Computed values

crystal, space group, case, method, remark, result, measured
rhombohedral GeSe, -, -, r2SCAN+rVV10, -, heat of formation -0.19 eV atom⁻¹, GeSe (Pnma): formation enthalpy -50.3 kJ/mol (298.15 K)
Ba2YCu2CoO7, "Ima2, orthorhombic", -, DFT (r2SCAN), -, calculated density 6.08 g/cm3; energy relative to the most stable decomposition products 12 meV/atom; cohesive energy per atom 5.29 eV atom⁻¹; DOS(EF) 0.20 per eV per atom, -
Ba2LuTaO6, "Fm-3m, cubic", -, r2SCAN+U, -, magnetic moment per atom 0.00 μB per atom, -
Sn2Te3, "R-3m, rhombohedral", -, "r2SCAN+rVV10, with independent particles", -, "thin-film extinction coefficient (k) at λ = 248 nm 2.40; n (film, λ = 248 nm) 1.07", -
SrMnF6, "R-3, rhombohedral", -, r2SCAN+U, the magnetic order is undecided, magnetic moment per atom 0.38 μB per atom, -
Ni4Si, Cmmm, (151) surface, DFT (r2SCAN), -, surface energy σ 2.04 J/m2, -
Zr4Co2In4Sn, "Cmmm, orthorhombic", -, DFT (r2SCAN), -, highest magnetic moment on any atom 1.11 Bohr magnetons; net magnetization 0.00 T; magnitude of the spin polarisation of the Fermi-level density of states 0.00 %; E(lowest non-FM order) − E(FM) -36 meV per magnetic atom, -
TiMoN2, P63/mmc, -, r2SCANh, -, calculated energy gap 0.00 eV, -
RuP, P21/c, -, DFT (r2SCAN), -, mean atomic volume 13.4 Å3/atom, -
Ti2InN MAX phase, -, -, "Meep, on r2SCAN+rVV10", -, wire-grid polarizer extinction ratio at 365 nm 25.0 dB; 365 nm transmittance as a wire-grid polarizer 65 %, -
La2Te, R-3m, -, DFT (r2SCAN), -, highest magnetic moment on any atom 0.21 Bohr magnetons; net magnetization 0.00 T; magnitude of the spin polarisation of the Fermi-level density of states 0.00 %; E(lowest non-FM order) − E(FM) -34 meV per magnetic atom, -
RbScO2, "P63/mmc, hexagonal", -, r2SCANh, -, mean atomic volume 14.5 Å3/atom, volume 14.63 Å³/atom (diffraction)
FePO4-II, -, -, r2SCAN+U, -, highest magnetic moment on any atom 3.98 Bohr magnetons; net magnetization 0.00 T; E(lowest non-FM order) − E(FM) -23 meV per magnetic atom, "FePO4 (Pnma): ordered moment 4.15 μB (for Fe, at 2 K, by neutron diffraction, on a powder)"
cubic LaAlO3, -, -, DFT (r2SCAN), -, r2SCAN electronic dielectric constant 4.45, "LaAlO3 (perovskite, R-3c): electronic permittivity 4.51 (single crystal, FTIR reflectivity with factorized TO-LO fit)"
CuGa5Se8, "P-42m, tetragonal", -, DFT (r2SCAN), -, mean atomic volume 23.9 Å3/atom, -
rhombohedral Bi2Te3, R-3m, -, r2SCAN+rVV10, -, calculated density 7.59 g/cm3; cohesive energy per atom 2.79 eV atom⁻¹, "density 7.7 g/cm³ (300 K), cohesive energy 2.34 eV per atom (heats of formation)"
CaCoGe2O6, "C2/c, monoclinic", -, r2SCAN+U, without LO-TO splitting, top zone-centre optical mode 835 cm^-1, -
YZr3N4, Pm-3m, -, DFT (r2SCAN), -, calculated energy gap 0.00 eV, -
Ni2Mn3O8, R-3m, -, r2SCAN+U, -, calculated smallest direct gap 2.29 eV, -
Na2SeO4, "P21/c, monoclinic", -, hybrid DFT (HSE06), -, calculated energy gap 3.60 eV, -
YGaTe2, P21/m, -, r2SCAN+rVV10, -, B0 56 GPa, -
Zn2GeS4, "I-4, tetragonal", -, DFT (r2SCAN), -, calculated density 3.80 g/cm3; energy relative to the most stable decomposition products 19 meV/atom; cohesive energy per atom 3.36 eV atom⁻¹, -
Sr2Pd2Au15, "R-3m, rhombohedral", -, DFT (r2SCAN), -, mean atomic volume 19.6 Å3/atom, -
Mg2GaSn, "Amm2, orthorhombic", -, r2SCAN+rVV10, -, mean atomic volume 22.4 Å3/atom, -